Al [P4₁32]; DFT-PBEsol; V/N: 16.7 A^3/atom [lab value: Al (Fm-3m): volume 16.60 Å³/atom (diffraction)]
Hg₂Mg₃Se₅ [I-4m2]; r²SCAN+rVV10; V/N: 27.1 A^3/atom